First-principles data

We ran MACE-MPA-0 (machine-learned potential) on the (110) surface of RuCoGa2 (P4/mmm) (4.1 Å film) and found that its γ_surf is 1.49 J m⁻².
When a neutral Hg-on-Bi antisite in K2Hg2BiSb (P-6m2) (24-atom cell, from the pure elements) is calculated with PBE+D4 (remark: doubtful: it includes the strain energy of another functional's geometry), the defect formation energy is 0.11 eV.
When Co2CdSi (P4/mmm) is calculated with PBEsol, the electronic density of states near the Fermi level (within about 0.2 eV) is 0.621 states/eV per atom and the mean Fermi velocity ⟨vF⟩ is 3.174 10⁵ m/s.
When TiTaRu₂ (#123) is calculated with PET-MAD-S 1.6 (machine-learned potential), the lowest zone-centre optic mode frequency (negative when imaginary) is 126.0 cm⁻¹.
We ran PBEsol on Hf5ZrN8 (I-4) (remark: doubtful) and found that its lattice parameter along the a axis is 7.521 Å and its lattice parameter c is 7.549 Å.
When the (001) surface of Ti4VCN4 (Immm) (7.4 Å film) is calculated with PBEsol, the γ_surf is 3.11 J m⁻².
When the point defect In(Hg) in CdHgZn₂Se₂S₂ (#6) (sublattice concentration 1/4) is calculated with PBEsol, the ΔE_sub is -0.06 eV.
When the point defect Sb(Si) in Be₂SiGeAs₄ (#82) (sublattice concentration 1/5) is calculated with TASK (remark: doubtful: the moment doesn't fit the electron count, so bands are partly filled on this k-mesh), the theoretical largest energy gap near the Fermi level is 1.017 eV and the theoretical ε(lowest unoccupied) − ε(highest occupied) is 0.000 eV.
When Bi4Sb4Se5STe6 (Pm) is calculated with PET-OMAD-S+D3(BJ) (machine-learned potential), the G_Hill is 21.68 GPa, the VRH-averaged elastic modulus E is 56.43 GPa, the maximum zone-centre vibrational frequency of the computational cell is 215.3 cm⁻¹, the E_mix (ref. Bi₂Sb₂S₃Te₃ and Bi₂Sb₂Se₃Te₃, both R3m) is 2.877 meV atom⁻¹ and the polycrystalline Poisson's ratio ν (Hill average) is 0.301.
Experimentally, Cr (Im-3m) has a mean surface energy of 2.3 J/m² (solid-vapor, at the melting point). We ran PBE on the (110) surface of Cr (Im-3m) (4.0 Å film) (remark: doubtful) and found that its γ_surf is 3.12 J m⁻².
As measured, Cu3NbS4 (P-43m) has a = 5.501 Å (powder XRD). When sulvanite copper niobium sulfide is calculated with PBEsol, the lattice parameter along the a axis is 5.424 Å.
When the (112̄0) facet of Al₂PAs (#156) (thickness t = 6.0 Å) is calculated with PBEsol, the EA is 4.53 eV.
When the (112̄0) facet of Na₂MnN₂ (#164) (thickness t = 8.9 Å) is calculated with PBEsol, the magnetic moment per atom is 0.32 μ_B/atom.
We ran r2SCAN on the (001) facet of orthorhombic manganese phosphide (thickness t = 11.7 Å) and found that its magnetic moment per atom is 1.13 μ_B/atom.
When the (112̄0) facet of CuPt-ordered GaAlAs₂ (thickness t = 10.1 Å) is calculated with PBEsol, the EA is 4.47 eV.
We ran BLYP on the point defect B(C) (site 4 of 4) in VSi₃C₄ (#156) (sublattice concentration 1/16) (remark: doubtful: it includes the strain energy of another functional's geometry) and found that its ΔE_sub is 1.58 eV.
We ran MACE-MPA-0 (machine-learned potential) on ScTaO4 (P-1) and found that its E_form is -3.34 eV per atom.
When the point defect Cd(In) in InBP₂ (#156) (sublattice concentration 1/9) is calculated with r2SCAN+D3(BJ), the electronic density of states near the Fermi level (within about 0.4 eV) is 0.112 states/eV per atom.
When Ru₈Ge₂BP (#107) is calculated with r2SCAN, the density is 10.09 g/cm3, the average nearest-neighbor distance ⟨dNN⟩ is 2.281 Å, the lattice parameter along the a axis is 5.300 Å, the lattice parameter c is 11.66 Å, the average distance between P and its 5 nearest neighbours is 2.341 Å and the average distance between B and its 5 nearest neighbours is 2.279 Å.
In the lab, ZrN (Fm-3m) shows a work function of 3.9 eV. When the (001) facet of rock-salt zirconium nitride (thickness t = 6.8 Å) is calculated with r2SCAN (remark: doubtful: the k-mesh, or the interpolation on it, may be too coarse), the WF is 2.13 eV.
We ran PET-OMAD-S (machine-learned potential) on Mo₂Re (#69) and found that its incompressibility is 291 GPa.
We ran PBEsol on YSc (#187) and found that its electronic density of states near the Fermi level (within about 0.2 eV) is 1.902 states/eV per atom and its mean Fermi velocity ⟨vF⟩ is 2.608 10⁵ m/s.
When the neutral point defect V(Al) in AgCoAl (#107) (relative to the pure elements, supercell of 27 atoms) is calculated with PBEsol, the defect formation energy is 2.45 eV.
As measured, undoped Mg3Sb2 (P-3m1) has a band gap of 0.82 eV (0 K). When the point defect Cu(Mg) (6-fold site) in Mg₃Sb₂ (magnesium antimonide) (#164) (-1.5% (0001) epitaxial strain, dopant fraction 1/27) is calculated with PBEsol, the theoretical largest energy gap near the Fermi level is 0.243 eV and the theoretical ε(lowest unoccupied) − ε(highest occupied) is 0.000 eV.
We ran PW91 on the (110) facet of Li₂Au₅ (#12) (thickness t = 8.0 Å) (remark: doubtful: it includes the strain energy of another functional's geometry) and found that its γ_surf is 0.90 J m⁻².
We ran AM05 on the neutral point defect Na(Ni) in Na₂NiO₂ (#71) (supercell of 35 atoms) and found that its total spin moment per cell is 1 μB and its max. atomic spin moment ms is 0.172 μB.
We ran PBE on Li₄SbVO₆ (#5) and found that its max. atomic spin moment ms is 1.748 μB.
We ran PBE+D3(BJ) on the point defect B(Si) (4-fold site) in γ-silicon nitride (#227) (sublattice concentration 1/12) (remark: doubtful: it includes the strain energy of another functional's geometry) and found that its ΔE_sub is 3.52 eV.
When the (110) facet of WMoN (#109) (thickness t = 4.5 Å) is calculated with PBEsol, the γ_surf is 3.08 J m⁻².
We ran PBE on Si₂GeN₄ (#227) (remark: doubtful: it includes the strain energy of another functional's geometry) and found that its E_mix (ref. Si₃N₄ and Ge₃N₄, both Fd3̄m) is -50.84 meV atom⁻¹.
We ran MACE-MPA-0 (machine-learned potential) on the (010) facet of HfVSi₄ (#38) (thickness t = 7.1 Å) and found that its γ_surf is 1.77 J m⁻².
When Pt₂Ni₆GeSi₃ (#6) is calculated with PBEsol, the lattice parameter along the a axis is 5.307 Å, the lattice parameter b is 3.738 Å and the lattice parameter c is 7.195 Å.